| Compound | Space group | Case | experimental value | Functional | Atomic volume [A^3/atom] |
|---|---|---|---|---|---|
| Rb2ZrClI4Br | I4mm | - | - | GGA-PBEsol | 38.3 |
| NiAs-type magnesium selenide | - | (0001) biaxial strain, ε = -0.75% | - | r²SCAN+D3(BJ) | 19.8 |
| C2HgN2 | I-42d | - | volume = 20.90 Å³/atom (diffraction) | r²SCAN+rVV10 | 19.6 |
| InSbSeTe2 | C2/m | under uniaxial strain of +1% in the [010] direction | - | HSE06+D3(BJ) | 28.4 |
| CuAuAl2O4 | P-6m2 | superlattice period 1 + 1 | - | GAM | 11.2 |
| ScAl3AsS3 | Immm | - | - | GGA-PBEsol | 17.5 |
| Cs4KNaAt6 | C2/m | - | - | r²SCAN | 55.4 |
| In2AlN3 | P-3m1 | external pressure of 3 GPa | - | PET-OMat-S (machine-learned potential) | 11.3 |
| ordered WSe0.25Te1.75 | Cm | under uniaxial strain of +1.6% in the [001] direction | - | rVV10 | 26.2 |
| VIr3 | P63/mmc | - | VIr3 (Pm-3m): volume = 13.85 Å³/atom (diffraction) | GGA-PBEsol | 13.6 |
| YZrPtPd | F-43m | - | - | r²SCAN | 19.8 |
| Ir3Pt | P4/mmm | - | - | r²SCAN | 14.5 |
| ZrV2C | P63/mmc | - | - | HSE | 13.5 |
| Ac2Lu2Te3S3 | Cm | - | - | GGA-PBEsol | 28.3 |
| TaWSi2C4 | P3m1 | - | - | r²SCAN | 11.9 |
| ordered Au2ZrSe1.5S1.5 | Cm | - | - | HSE | 26.0 |
| germanium(IV) oxide (GeO2) | Ama2 | - | GeO2 (P42/mnm): volume = 9.20 Å³/atom (diffraction) | DFT-LDA | 15.2 |
| ordered In0.75Ga0.25As0.25P0.25Sb0.5 | Cm | (001) biaxial strain, ε = -1.5% | - | DFT-LDA | 27.8 |
| W2AlSi3 | P4mm | - | - | PET-OMat-S (machine-learned potential) | 14.1 |
| IrGe | Pnma | - | volume = 15.37 Å³/atom (diffraction) | SevenNet-0 (machine-learned potential) | 15.9 |
| Ta2CSi | Pmn21 | - | - | r²SCAN+SOC | 14.1 |
| HfRu3N4 | Pm-3m | - | - | SOGGA | 10.0 |
| CaCu2Zn2B | P4/mmm | - | - | OFR2 | 14.8 |
| MgScNO | P4/mmm | external pressure of 5 GPa | - | DFT-LDA | 9.9 |
| NbW | Fd-3m | under uniaxial strain of -3% in the [001] direction | - | rSCAN | 16.5 |
| ordered Sn0.6Si0.4 | R3m | - | - | r²SCAN+D3(BJ)-ATM | 28.4 |
| MgPtPdAu | Pmmm | - | - | PET-OMAD-S (machine-learned potential) | 15.4 |
| Mn2CuGe | P4/mmm | - | - | r²SCAN | 13.1 |
| ordered K0.5Na0.5SnBi | P4mm | - | - | vdW-DF2 | 41.8 |
| RbLi2SbBr6 | R-3 | (0001) biaxial strain, ε = +1.6% | - | HSE | 35.7 |
| scheelite calcium wolframate | - | (001) biaxial strain, ε = -0.75% | unstrained CaWO4 (I41/a): volume = 13.04 Å³/atom (298 K, diffraction) | GGA-PBEsol | 12.7 |
| Ti4CN3 | Pmmm | - | - | HSE | 9.5 |